Calculations on a (100)-oriented surface of magnesium selenate [I-4] (10.8 Å thick film) with GGA-PBEsol yield a mean distance to the nearest neighbour of 1.698 Å, a distance between the film's outermost nuclei of 9.993 Å and a shortest distance between two atoms of 1.601 Å.

Measurements on Cs2SnBr4I2 (alloy, Fm-3m) find a band gap of 1.63 eV (film, from diffuse reflectance spectra). Calculations on Cs2SnBr4I2 [I4/mmm] with vdW-DF3-opt1 yield a theoretical band gap of 0.9 eV.